First-principles data

Task: estimate the SevenNet-l3i5+D3(BJ) (machine-learned potential) result for WMoSe2Te2 (space group C2/m).
Answer: V/N 22.1 Å3/atom

Task: estimate the SevenNet-l3i5 (machine-learned potential) result for In4PAs2Sb (space group I-42m).
Answer: V/N 30.3 Å3/atom

Task: estimate the r2SCAN result for ZnPb3Se4 (space group Pm-3m).
Answer: V/N 27.2 Å3/atom

Q: What does r2SCAN+D3(BJ) give for PtSSe (space group Cm)?
A: The V/N is 20.1 Å3/atom.

Q: What does vdW-DF3-opt2 give for Pb2Ta15O32 (space group R-3)?
A: The V/N is 12.7 Å3/atom.

Task: estimate the OFR2 result for AlB2-type magnesium diboride (space group P6/mmm).
Answer: V/N 9.5 Å3/atom
When it is measured, the volume is 9.68 Å³/atom (diffraction).

Q: What does r2SCAN give for LaAuPt2 (space group Cmcm)?
A: The V/N is 21.0 Å3/atom.

Q: What does PET-MAD-S 1.6 (machine-learned potential) give for Ta5Nb4Ru (space group P4/mmm)?
A: The V/N is 17.6 Å3/atom.

Task: estimate the HSE06 result for Sr2GeF8 (space group C2/m).
Answer: V/N 15.0 Å3/atom

Task: estimate the r2SCAN result for Hf4Ta3MoNb4 (space group I4mm).
Answer: V/N 19.1 Å3/atom

Q: What does MACE-MPA-0 (machine-learned potential) give for Ni6Ga8Al (space group R-3)?
A: The V/N is 14.1 Å3/atom.

Q: What does r2SCAN give for Co2NiPtCu6 (space group Pm)?
A: The V/N is 11.7 Å3/atom.

Q: What does PBEsol give for K2Ag2TiS4 (space group P1)?
A: The V/N is 24.1 Å3/atom.

Task: estimate the PBEsol result for Mg7Sn (space group I4/mmm).
Answer: V/N 22.4 Å3/atom

Q: What does GFN1-xTB (tight binding) give for SiGe3C4 (space group Amm2)?
A: The V/N is 12.7 Å3/atom.

Q: What does r2SCAN give for Sr2Cu (space group Pnma)?
A: The V/N is 38.7 Å3/atom.

Task: estimate the MACE-MPA-0 (machine-learned potential) result for CdHg2Se2Te (space group Cmc21).
Answer: V/N 32.8 Å3/atom

Task: estimate the HSE06 result for La3Al3Ga2SnO14 (space group P321).
Answer: V/N 12.9 Å3/atom

Q: What does r2SCAN give for AgInTiS3 (space group Cmcm)?
A: The V/N is 21.6 Å3/atom.

Q: What does HSE06 give for VZn5Pt3 (space group Imm2)?
A: The V/N is 14.5 Å3/atom.

Q: What does HSE12 give for MgCu2SiS2Se2 (space group Fmm2)?
A: The V/N is 20.4 Å3/atom.

Q: What does SOGGA give for CaSnCd2O4 (space group Pmm2) (remark: doubtful: it relaxed to a cell whose proportions differ from the given one's by over 8%)?
A: The V/N is 17.2 Å3/atom.

Q: What does rMS-RPBEl give for TaRhCu4 (space group F-43m)?
A: The V/N is 12.6 Å3/atom.

Q: What does rVV10 give for 1T-tin(IV) sulfide?
A: The V/N is 23.6 Å3/atom.